Computed values

r2SCAN predicts that Cs1 Li1 Si2 Te3 (space group R3c, no. 161) has an electronic permittivity of 6.30, a lowest optical vibration at Γ of -6 cm⁻¹ and a highest vibration at Γ, with the longitudinal shift of 319 cm⁻¹.
r2SCAN+rVV10 predicts that Ge5 I1 Te4 (space group R-3m, no. 166) has a density of 6.16 g/cm³, an energy above competing phases of 139 meV/atom, a cohesive energy of 3.14 eV/atom and a states at Fermi level of 0.41 per eV per atom.
r2SCAN predicts that Cr2 Ga1 Te4 (space group Fd-3m, no. 227) has a volume of 27 Å³/atom.
r2SCAN+rVV10 gives ordered Mg0.75Hg0.25Po (space group Pmn21, no. 31) (temperature: 300) a lattice thermal conductivity along c at 300 K by the Boltzmann equation in r2SCAN of 0.67 W/(m K).
linear response in r2SCAN gives CoAl6Si2 (space group P-62m) an electron-phonon coupling λ of 0.29.
PBEsol predicts that Ti4Be5Si3 (space group P2/m) has a resistivity at 300 K of 20 μΩ cm.
HSE06 gives Ag1 Li3 Pb2 Te4 (space group P-3m1, no. 164) a calculated band gap of 1.7 eV.
r2SCAN predicts that the (11-1) surface of NiCu4Al5 (space group C2/m) (no spin) has a surface energy of 1.7 J/m2.
r2SCAN with independent particles and HSE06's gap, where absorption reaches 1 per μm predicts that Cu6 Ge2 H1 I7 (space group P3m1, no. 156) has a photon energy at which absorption reaches 1 per μm of 1.06 eV.
Boltzmann equation in PET-MAD, on a structure that the potential relaxed and DFT didn't gives Br3 In1 (space group P6322, no. 182) (temperature: 300) a mean lattice thermal conductivity at 300 K by the Boltzmann equation in a learned potential of 0.66 W/(m K), a lattice thermal conductivity in its best direction at 300 K by the Boltzmann equation in a learned potential of 0.70 W/(m K), a lattice thermal conductivity in its worst direction at 300 K by the Boltzmann equation in a learned potential of 0.64 W/(m K), a ratio of the best direction's lattice thermal conductivity to the worst's at 300 K by the Boltzmann equation in a learned potential of 1.10, a mean lattice thermal conductivity with one isotope of each element at 300 K by the Boltzmann equation in a learned potential of 0.66 W/(m K) and a mean width of the phonons, as a share of their frequency, at 300 K by the Boltzmann equation in a learned potential of 4.28 %.
r2SCAN+rVV10 gives ZnIn3AsS4 (space group P1) a lowest optical vibration at Γ of 69 cm⁻¹, a highest vibration at Γ, with the longitudinal shift of 342 cm⁻¹ and a largest principal static permittivity of 10.3.
a fit to the RPA's screening (on r2SCAN's bands) gives AgZn2GaSe4 (space group I-4) an inverse range of the screening of 1.21 Å⁻¹.
r2SCANh predicts that Ca1 O7 Ti3 (space group C2/c, no. 15) has a calculated band gap of 3.9 eV.
r2SCAN+U predicts that Ba2V3O9 (space group P21) has a volume of 15 Å³/atom. As measured, Ba2V3O9 (P21) has a volume of 14.70 Å³/atom (diffraction).
r2SCAN gives Mo19 Si5 (space group Pmmm, no. 47) a magnetic moment of 0.0 μB/atom.
r2SCAN+rVV10 gives CsXeF5 (space group Pnma) a magnetic moment of 0.0 μB/atom.